Computed values

Crystal & Symmetry & System & Method & Remark & Result & experiment \\
\hline
Sc3BAlN5 & Cm & - & PBEsol & - & cell volume per atom 10 Å3/atom & - \\
CdSeMoO$_{6}$ & - & nanosheet, +1.5% in-plane biaxial strain & HSE06@PBE & - & theoretical direct band gap 5.056 eV & - \\
ordered Ga$_{0.5}$Al$_{0.5}$Sb & P3m1 & - & PET-OMAD-S (machine-learned potential) & without LO-TO splitting & maximum zone-center phonon frequency (no LO-TO splitting) 324 cm-1 & - \\
ScInAlN$_{3}$ & P3m1 & ordering with P3m1 symmetry, 17% of pairs unlike & r2SCAN & - & energy relative to the P$\bar{3}$m1 ordering with 33% unlike pairs -8.409 meV atom⁻¹ & - \\
HfSn$_{3}$S$_{3}$Se$_{5}$ & Pm & -2.25% (001) biaxial strain, out-of-plane dimension fixed & PBE+D3(BJ) & - & mean nearest-neighbour (NN) spacing 2.602 Å; minimum first-shell distance around Se 2.664 Å; longest Se bond length in the first coordination shell 2.730 Å & - \\
Sr$_{2}$BiTaO$_{6}$ & Pmm2 & - & PBE & doubtful: it includes the strain energy of another functional's geometry & ΔH$_{f}$ -2.4 eV atom⁻¹ & - \\
GeSn$_{2}$N$_{4}$ & P2$_{1}$/m & uniaxially strained by -2% along [001] & MACE-MPA-0 (machine-learned potential) & - & E(ε) − E(0) 2.121 meV atom⁻¹; tension-positive uniaxial stress -2.192 GPa & - \\
SnAl$_{4}$ & I4/mmm & - & vdW-DF-cx & doubtful & density of states within about 0.2 eV of the Fermi energy 0.392 states/eV per atom & - \\
HfTaN$_{2}$ & Amm2 & uniaxially strained by +2% along [001] & PBEsol & - & longest Hf bond length in the first coordination shell 2.277 Å; average strain perpendicular to the loading direction -0.451 % & - \\
ordered Cd$_{0.5}$Zn$_{0.5}$S & P$\bar{6}$m2 & starting from the Amm2 structure & LDA & - & theoretical direct band gap 0.722 eV & - \\
Au$_{4}$CuIn$_{2}$Sn & Pmm2 & pressure: 4 GPa & PET-OMat-S (machine-learned potential) & - & cell volume per atom 20 Å3/atom & - \\
Al$_{3}$Fe & Pm$\bar{3}$m & - & EAM (force field) & - & bulk modulus K 116 GPa & - \\
ordered TiGe$_{0.25}$Si$_{1.75}$ & C2 & uniaxially strained by +1.5% along [001] & PBEsol & - & longest Si bond length in the first coordination shell 3.237 Å; average strain perpendicular to the loading direction -0.208 % & - \\
ordered Ge$_{0.5}$Si$_{0.5}$O$_{2}$ & P$\bar{4}$2$_{1}$m & biaxial ε$_{∥}$ = -1.2%, (100) plane & PBEsol & - & cell volume per atom 9 Å3/atom & - \\
tungsten dinitride (WN$_{2}$) & P$\bar{6}$m2 & uniaxially strained by +2% along [1$\bar{1}$00] & SevenNet-0 (machine-learned potential) & - & E(ε) − E(0) 2.361 meV atom⁻¹; tension-positive uniaxial stress 3.954 GPa & - \\
KAgF$_{2}$ & P$\bar{3}$m1 & - & HSE06@PBE & - & theoretical bandgap energy 3.7 eV & - \\
titanium orthosilicate (TiSiO$_{4}$) & Cmmm & biaxial ε$_{∥}$ = +0.75%, (001) plane & vdW-DF-cx & - & E(ε) − E(0) 1.432 meV atom⁻¹; average in-plane stress (σ$_{xx}$ + σ$_{yy}$)/2 (tensile > 0) 3.268 GPa & - \\
diplatinum silicide (Pt$_{2}$Si) & I4/mmm & +3.6% (110) biaxial strain, out-of-plane dimension fixed & vdW-DF & - & density of states within about 0.2 eV of the Fermi energy 0.289 states/eV per atom; average band velocity magnitude at E$_{F}$ 9.651 10⁵ m/s; E(ε) − E(0) 52.19 meV atom⁻¹; average in-plane stress (σ$_{xx}$ + σ$_{yy}$)/2 (tensile > 0) 12.50 GPa & - \\
PbCl2 & P42/mnm & on the lattice of PbBr2 & PBE & - & theoretical direct band gap 3.360 eV & unstrained PbCl2 (orthorhombic, Pnma): band gap = 4.86 eV (5 K, from n=1 and n=2 excitons, assumed hydrogenic, exciton series) \\
Ge$_{2}$ZrHfO$_{6}$ & P4/mmm & - & PBE & - & ΔH$_{f}$ -2.1 eV atom⁻¹ & - \\
FeCo7 & Pmm2 & - & r2SCAN & - & net magnetization 1.9 μB per atom & - \\
TaMoTe$_{4}$ & P$\bar{6}$m2 & biaxial ε$_{∥}$ = -2.4%, (0001) plane & PBE & - & density of states within about 0.2 eV of the Fermi energy 0.633 states/eV per atom & - \\
Al$_{2}$MoO$_{6}$ & P$\bar{3}$1m & - & PET-OMat-S (machine-learned potential) & without LO-TO splitting & maximum zone-center phonon frequency (no LO-TO splitting) 793 cm-1 & - \\
cubic lanthanum ferrite & Pm$\bar{3}$m & - & PBE & - & density of states within about 0.2 eV of the Fermi energy 0.455 states/eV per atom; spin polarization ratio near the Fermi energy -52.41 %; largest local magnetic moment (spin contribution) 2.626 Bohr magnetons & LaFeO3 (orthorhombic perovskite, Pnma): ordered moment = 4.6 μB (for Fe) \\